Calculated properties

Experimentally, MnCO3 (R-3c) has a volume of 10.32 Å³/atom (diffraction). Calculations on rhodochrosite (manganese(II) carbonate) (space group R-3c, No. 167) with BEEF-vdW yield a mean atomic volume of 10.8 Å3/atom.